DFT results

Crystal & Symmetry & Case & Method & Remark & Result & observed \\
\hline
Ru3GaC & Pm-3m & - & PBEsol & - & electronic density of states near the Fermi level (within about 0.2 eV) 1.005 states/eV per atom; G_VRH 135.3 GPa; E_VRH 348.9 GPa; single-crystal elastic constant C11 544.6 GPa; single-crystal elastic constant C12 142.0 GPa; single-crystal elastic constant C44 103.2 GPa & - \\
FeCo2Pb & Fm-3m & on the lattice of FeCo2Ga & vdW-DF2 & - & electronic density of states near the Fermi level (within about 0.2 eV) 1.491 states/eV per atom; mean magnitude of the group velocity on the Fermi surface 1.778 10⁵ m/s; spin polarization near EF -75.67 %; maximum atom-resolved spin moment 2.690 μ_B & - \\
auricupride (Cu3Au) & - & - & LDA & - & electronic density of states near the Fermi level (within about 0.2 eV) 0.273 states/eV per atom; G_VRH 57.53 GPa; E_VRH 157.0 GPa; single-crystal elastic constant C11 227.1 GPa; single-crystal elastic constant C12 176.5 GPa; single-crystal elastic constant C44 98.77 GPa & C11 = 190.7 GPa (single crystal), C12 = 135 GPa (L1_2, single crystal, 298 K), C44 = 66.3 GPa (fcc, single crystal, ordered); Cu3Au (fcc, Fm-3m): Young's modulus = 114.74 GPa (polycrystal) \\
Mn3Sn & Pm-3n & on the lattice of V3Sn & mTASK & - & electronic density of states near the Fermi level (within about 0.2 eV) 0.479 states/eV per atom; spin polarization near EF -66.86 %; maximum atom-resolved spin moment 3.871 μ_B & unstrained Mn3Sn (P63/mmc): ordered moment = 2.54 μB (single crystal, for Mn, single-crystal neutron diffraction at 300 K) \\
V8Zn & I4/mmm & -0.5% uniaxial strain along [100] & PBEsol & doubtful: the average over energy may be far from the value at the Fermi level itself, and can even change the other way & electronic density of states near the Fermi level (within about 0.2 eV) 1.210 states/eV per atom & - \\
Bi1 Sb1 Sc2 Ti2 & I4mm, No. 107 & - & PBEsol & - & electronic density of states near the Fermi level (within about 0.2 eV) 1.113 states/eV per atom; G_VRH 47.10 GPa; E_VRH 120.9 GPa; single-crystal elastic constant C11 130.0 GPa; single-crystal elastic constant C12 75.28 GPa; single-crystal elastic constant C13 64.24 GPa & - \\
Ga1 Ni5 P1 & P4/mmm, No. 123 & - & HSE06 & - & electronic density of states near the Fermi level (within about 0.2 eV) 0.098 states/eV per atom & - \\
Sn5Pb3Si2 & Imm2 & -1.5% biaxial strain in the (010) plane & MVS & - & electronic density of states near the Fermi level (within about 0.2 eV) 0.052 states/eV per atom & - \\
C4 Hf1 Nb1 Ta1 W1 & Cm, No. 8 & -0.5% uniaxial strain parallel to [001] & PBEsol & - & electronic density of states near the Fermi level (within about 0.2 eV) 0.307 states/eV per atom; total energy per atom referenced to zero strain 0.433 meV/atom; uniaxial normal stress (compression negative) -2.517 GPa & - \\
As1 C2 Cd1 Ti4 & P-6m2, No. 187 & - & vdW-DF3-opt2 & - & electronic density of states near the Fermi level (within about 0.2 eV) 0.716 states/eV per atom & - \\
Ag5 Pd4 & Immm, No. 71 & biaxially strained by +3% in the (100) plane & HSE06 & - & electronic density of states near the Fermi level (within about 0.2 eV) 0.246 states/eV per atom; average of the two in-plane principal stresses (tension taken as positive) 4.736 GPa & - \\
Al6 Co1 Cu2 Ru1 & P3m1, No. 156 & - & mBEEF & - & electronic density of states near the Fermi level (within about 0.2 eV) 0.345 states/eV per atom & - \\
Cu6 Ir1 & R-3m, No. 166 & uniaxially strained by +1% along [0001], zero transverse strain & r²SCAN & - & electronic density of states near the Fermi level (within about 0.2 eV) 0.379 states/eV per atom; total energy per atom referenced to zero strain 1.050 meV/atom; uniaxial normal stress (compression negative) 3.188 GPa & - \\
Ge1 Rh2 Si1 Sr1 & I4mm, No. 107 & - & LDA & - & electronic density of states near the Fermi level (within about 0.2 eV) 0.316 states/eV per atom & - \\
Al1 Mo2 N1 & P63/mmc, No. 194 & +2% (11-20) biaxial strain, out-of-plane dimension fixed & r2SCAN+rVV10 & - & electronic density of states near the Fermi level (within about 0.2 eV) 0.626 states/eV per atom & - \\
TiIr2Al & Fm-3m & - & r2SCAN+SOC & - & electronic density of states near the Fermi level (within about 0.2 eV) 1.052 states/eV per atom & - \\
FeTi2S4 & C2/m & at 2 GPa & TM & - & electronic density of states near the Fermi level (within about 0.2 eV) 0.529 states/eV per atom & - \\
Cu3 O2 & R-3m, No. 166 & - & PBEsol & - & electronic density of states near the Fermi level (within about 0.2 eV) 0.760 states/eV per atom; spin polarization near EF -3.85 %; G_VRH 10.60 GPa; E_VRH 29.88 GPa; single-crystal elastic constant C11 75.18 GPa; single-crystal elastic constant C12 60.62 GPa & - \\
Cd1 Pd7 & Fm-3m, No. 225 & biaxially strained by -2.4% in the (110) plane & HISS & - & electronic density of states near the Fermi level (within about 0.2 eV) 0.933 states/eV per atom; total energy per atom referenced to zero strain 12.47 meV/atom; average of the two in-plane principal stresses (tension taken as positive) -5.538 GPa & - \\
Ga1 Mo1 & R-3m, No. 166 & - & PBEsol & - & electronic density of states near the Fermi level (within about 0.2 eV) 0.642 states/eV per atom; mean magnitude of the group velocity on the Fermi surface 5.707 10⁵ m/s; energy per atom referenced to the I41/amd structure -68.06 meV/atom & - \\
Mo1 W1 Zr1 & Imma, No. 74 & - & rev-vdW-DF2 & - & electronic density of states near the Fermi level (within about 0.2 eV) 0.502 states/eV per atom & - \\
Mo5 Ni2 & C2/m, No. 12 & at 9 GPa & vdW-DF-cx & - & electronic density of states near the Fermi level (within about 0.2 eV) 0.804 states/eV per atom & - \\
HfTaW2Ge2 & P4mm & - & PBEsol & - & electronic density of states near the Fermi level (within about 0.2 eV) 0.671 states/eV per atom & - \\
TaSn2S4Se2 & P3m1 & - & rev-vdW-DF2 & - & electronic density of states near the Fermi level (within about 0.2 eV) 0.313 states/eV per atom & - \\
Ni2AuSn2 & P3m1 & - & OFR2 & - & electronic density of states near the Fermi level (within about 0.2 eV) 0.401 states/eV per atom & - \\
Mg2Ag3PdAl4 & P1 & +1.6% uniaxial strain along [100] & PBEsol & - & electronic density of states near the Fermi level (within about 0.2 eV) 0.292 states/eV per atom; total energy per atom referenced to zero strain 1.337 meV/atom; uniaxial normal stress (compression negative) 1.310 GPa & - \\
Mn2Co5 & R-3m & - & r²SCAN & - & electronic density of states near the Fermi level (within about 0.2 eV) 0.772 states/eV per atom; spin polarization near EF -39.95 %; maximum atom-resolved spin moment 3.295 μ_B & - \\
B1 Rh4 Sc2 Zn2 & I4/mmm, No. 139 & - & LDA & - & electronic density of states near the Fermi level (within about 0.2 eV) 0.419 states/eV per atom & - \\
Heusler ZrCo2Sn & Fm-3m & - & WC & - & electronic density of states near the Fermi level (within about 0.2 eV) 0.305 states/eV per atom; mean magnitude of the group velocity on the Fermi surface 3.574 10⁵ m/s; spin polarization near EF 55.10 %; maximum atom-resolved spin moment 1.083 μ_B & - \\
Pd2 Ru3 Ta3 & Pmmm, No. 47 & -2.25% (100) biaxial strain, out-of-plane dimension fixed & PBEsol & - & electronic density of states near the Fermi level (within about 0.2 eV) 0.692 states/eV per atom; total energy per atom referenced to zero strain 29.83 meV/atom; average of the two in-plane principal stresses (tension taken as positive) -14.68 GPa & - \\
Ni4 Pt1 Rh5 & P3m1, No. 156 & - & HSE12 & doubtful: the cells may be in different spin or electronic states, so their differences needn't come from the stated change & electronic density of states near the Fermi level (within about 0.2 eV) 0.373 states/eV per atom; spin polarization near EF 6.63 %; maximum atom-resolved spin moment 1.325 μ_B & - \\
Rh4CuAl3 & Pmmm & at 1.5 GPa & PBEsol & - & electronic density of states near the Fermi level (within about 0.2 eV) 0.420 states/eV per atom & - \\